Computed values

PdSnSe2 (R-3m), (11-20) surface, 7.9 Å film by r2SCAN+SOC -> theoretical Eg 0.00 eV
monoclinic ordered BaNiSi0.25Ge1.75 (Cm, monoclinic) by N12 -> theoretical Eg 0.00 eV
tetragonal TaRh intermetallic (P4/mmm, tetragonal) by HISS+SOC -> theoretical Eg 0.00 eV; vs expt.: TaRh (phase not stated): band gap 0 eV (a metal, no gap)
tetragonal Zr3Se (zirconium selenide) (I-4, tetragonal), (100) slab, 11.0 Å film by r²SCAN -> theoretical Eg 0.00 eV
monoclinic ordered Mg0.5Hg0.5GeAs2 (C2, monoclinic) by r²SCAN -> theoretical Eg 0.31 eV
tetragonal PdZrSb2 (palladium zirconium antimonide) (P4/nmm, tetragonal), (100) slab, 6.3 Å film by HSE -> theoretical Eg 0.00 eV
MgCo2B2 (I4/mmm), (100) surface, 6.9 Å film by DFT-LDA -> theoretical Eg 0.00 eV
Pt3Ag2 (I4/mmm), (110) surface, 3.9 Å film by HSE -> theoretical Eg 0.00 eV
monoclinic ordered ScIn0.5Ga2Al0.5As4 (Pm, monoclinic) by GW (G0W0 from r2SCAN) -> theoretical Eg 1.27 eV
monoclinic Pb4CdSe2STe2 (Cm, monoclinic) by HSE -> theoretical Eg 1.04 eV
orthorhombic ordered Cd0.25Zn0.75S(100) surface (Pmn2_1, orthorhombic), 9.6 Å film by MS0 -> theoretical Eg 2.75 eV; vs expt.: Cd0.25Zn0.75S (alloy, P63mc): band gap 3.2 eV (film, optical absorption)
monoclinic Pt2MgGa2 intermetallic (Cm, monoclinic) by HSE12s+SOC -> theoretical Eg 0.00 eV
orthorhombic NbVMo3 intermetallic (Cmcm, orthorhombic), (110) slab, 8.5 Å film by HSE -> theoretical Eg 0.00 eV
trigonal SrMg2P2O8 (P-3, trigonal) by GGA-PBEsol -> theoretical Eg 4.87 eV
monoclinic Ta2NbMo8 intermetallic (C2/m, monoclinic), (001) slab, 6.8 Å film by HSE -> theoretical Eg 0.00 eV
monoclinic IrRu3Pt2Ni2Si8 (Cm, monoclinic) by r²SCAN -> theoretical Eg 0.00 eV
hexagonal ruthenium monoboride(10-10) surface (P6_3/mmc, hexagonal), 9.8 Å film by GGA-PBEsol -> theoretical Eg 0.00 eV
monoclinic ordered Ga0.5Al0.5BP2(010) surface (Cm, monoclinic), 8.7 Å film by BEEF-vdW -> theoretical Eg 0.88 eV
monoclinic In8Sn3 intermetallic (C2/m, monoclinic), (100) slab, 10.2 Å film by r²SCAN -> theoretical Eg 0.00 eV
HCdOF, (010)-oriented film, about 11 Å thick (on the ordered crystal's own axes), with Br for the outermost F by HSE -> theoretical Eg 2.47 eV
monoclinic Sn2PtS6 (tin platinum sulfide) (C2/m, monoclinic), freestanding sheet, 2 layers by HSE06+D3 -> theoretical Eg 2.43 eV
tetragonal ordered Sn0.5Ge0.25Si0.25(110) surface (I-42d, tetragonal), 4.3 Å film, hydrogen-capped by MS1 -> theoretical Eg 2.07 eV
orthorhombic Ba2GaSe (barium gallium selenide) (Cmcm, orthorhombic) by vdW-DF-C09 -> theoretical Eg 0.00 eV
tetragonal GdRu4Sn6 intermetallic (I-42m, tetragonal) by GGA-PBEsol -> theoretical Eg 0.00 eV
Ca2Pd (P-62m), (10-10) surface, 20.5 Å film by HSE -> theoretical Eg 0.00 eV
NbPt2Pd6 (C2/m), (001) surface, 17.7 Å film by HSE -> theoretical Eg 0.00 eV
hexagonal YZrB4 (yttrium zirconium boride) (P6/mmm, hexagonal) by HSEsol -> theoretical Eg 0.00 eV
orthorhombic barium zincate(010) surface (Pna2_1, orthorhombic), 7.3 Å film by HSE12 -> theoretical Eg 3.92 eV
orthorhombic SrZnGa intermetallic (Imm2, orthorhombic), (010) slab, 11.3 Å film by HISS -> theoretical Eg 0.00 eV
rhombohedral LaY4Al2 intermetallic (R-3m, rhombohedral), (11-20) slab, 8.0 Å film by DFT-LDA -> theoretical Eg 0.00 eV
hexagonal MoNi3 intermetallic (P6_3/mmc, hexagonal), (10-10) slab, 4.3 Å film by HSE -> theoretical Eg 0.00 eV
orthorhombic NpSi (neptunium silicide) (Cmcm, orthorhombic), (001) slab, 17.0 Å film by HISS -> theoretical Eg 0.00 eV